First-principles data

pyrite-type GeN2 in Pa-3, Bi replacing Ge, 1 in every 8 substituted by optB88-vdW → calculated widest gap near the Fermi level 0.703 eV, calculated gap between filled and empty levels 0.000 eV
Ba2Mn2As2O in C2/m by PBEsol → calculated widest gap near the Fermi level 0.621 eV, calculated gap between filled and empty levels 0.621 eV
NpO5Se, isolated sheet by HSE06 (remark: doubtful: the cell isn't fully relaxed) → calculated widest gap near the Fermi level 3.372 eV, calculated gap between filled and empty levels 3.372 eV, largest spin moment on one atom 0.766 μB
LiZn2GaSe4 in I-42m, neutral Ga-on-Zn antisite, 40-atom cell by HSE06 → calculated widest gap near the Fermi level 2.386 eV, calculated gap between filled and empty levels 0.000 eV
Cl2Co3O10Se4 in C2/m by HISS → calculated widest gap near the Fermi level 5.261 eV, calculated gap between filled and empty levels 5.261 eV, largest spin moment on one atom 2.719 μB
monoclinic Cu2S3Si, Sn replacing Si, 1 in every 6 substituted by HSE06 → calculated widest gap near the Fermi level 1.813 eV, calculated gap between filled and empty levels 1.813 eV; vs measured: undoped Cu2S3Si (Cc): band gap = 2.56 eV (powder)
barium metastannate in R-3 by DD-RSH-CAM → calculated widest gap near the Fermi level 5.893 eV, calculated gap between filled and empty levels 5.893 eV; vs measured: BaSnO3 (cubic perovskite, Pm-3m): band gap = 3.0 eV (indirect, approximate)
BeZn4S3Te2 in R3m by LDA → calculated widest gap near the Fermi level 0.352 eV, calculated gap between filled and empty levels 0.352 eV
Cd4Mg3S6Se in Cm, As replacing S (site 2 of 6), 1 in every 12 substituted by BLYP → calculated widest gap near the Fermi level 1.042 eV, calculated gap between filled and empty levels 0.279 eV
ordered Rb1.5K0.5AuSb in Pm, neutral Rb vacancy defect (site 3 of 3), 32 atoms/cell by PBEsol (remark: doubtful: the moment doesn't fit the electron count, so bands are partly filled on this k-mesh) → calculated widest gap near the Fermi level 0.995 eV, calculated gap between filled and empty levels 0.000 eV
titanite-type CaGe2O5 in C2/c, Cd replacing Ca, 25% Cd-doped by WC → calculated widest gap near the Fermi level 2.375 eV, calculated gap between filled and empty levels 2.375 eV
GaAlAsSb in Cm, Zn substituting for Ga (site 1 of 3), 1 in 9 by HSE06 (remark: doubtful: the k-mesh, or the interpolation on it, may be too coarse) → calculated widest gap near the Fermi level 1.097 eV
CaGeO5Ti in C2/c, P replacing O (next to 1 Ge), 1 in every 20 substituted by PBEsol (remark: doubtful) → calculated widest gap near the Fermi level 0.742 eV
barium triselenide in Cmcm by HSE06 → calculated widest gap near the Fermi level 1.157 eV, calculated gap between filled and empty levels 1.157 eV; vs measured: BaSe3 (P-421m): band gap = 1.6 eV (powder, optical absorption edge)
CdSSe5Zn5 in P3m1, Ga replacing Zn (site 1 of 5), 1 in every 15 substituted by LDA (remark: doubtful: the moment doesn't fit the electron count, so bands are partly filled on this k-mesh) → calculated widest gap near the Fermi level 0.619 eV, calculated gap between filled and empty levels 0.000 eV
ordered Mg0.25Cd0.75S0.75Se0.25 in P1, Bi replacing Cd (next to 3 S and 1 Se), 1 in every 12 substituted by MS1 → calculated widest gap near the Fermi level 1.514 eV, calculated gap between filled and empty levels 0.273 eV
CdAlBiTe in R3m by PBE0 → calculated widest gap near the Fermi level 1.149 eV, calculated gap between filled and empty levels 1.149 eV
zinc diphosphide in Pna2_1, Sn replacing P (site 1 of 2), 1 in every 16 substituted by GAM (remark: doubtful) → calculated widest gap near the Fermi level 0.779 eV; vs measured: undoped ZnP2 (P43212): band gap = 2.1 eV (single crystal, indirect gap)
Mg2O6SbSc in R3 by HSE06 → calculated widest gap near the Fermi level 5.697 eV, calculated gap between filled and empty levels 5.697 eV
ilmenite cadmium metastannate in R-3, Zn replacing Cd, 1 in every 8 substituted by HSE06 → calculated widest gap near the Fermi level 2.787 eV, calculated gap between filled and empty levels 2.787 eV; vs measured: undoped CdSnO3 (ilmenite, R-3): band gap = 3.07 eV
OsGa2 in Fddd by DD-RSH-CAM → calculated widest gap near the Fermi level 0.908 eV, calculated gap between filled and empty levels 0.908 eV
C35Si33Zn2 in R3, far configuration by HISS → calculated widest gap near the Fermi level 2.062 eV, net spin moment of the cell 4 μB, largest spin moment on one atom 0.316 μB
As2GaIn5P4 in P-4m2, neutral As vacancy defect, 24 atoms/cell by HSE06 → calculated widest gap near the Fermi level 0.689 eV, calculated gap between filled and empty levels 0.000 eV
scheelite hafnium germanate, Mg replacing Hf, 1 in every 4 substituted by WC → calculated widest gap near the Fermi level 4.094 eV, calculated gap between filled and empty levels 0.000 eV